Formula  Symmetry  Method  Atomic volume [A^3/atom]  measured
orthorhombic CdZnS$_{2}$  Pmn2$_{1}$, no. 31  r²SCAN+rVV10  22  -
Pr2CuO4  Cmce  r²SCAN  13  Pr2CuO4 (I4/mmm): volume = 13.69 Å³/atom (diffraction)
rhombohedral TmLu$_{3}$Al$_{8}$  R3m, no. 160  PBEsol  19  -
trigonal Tl$_{2}$WO$_{6}$  P321, no. 150  HSE06  13  -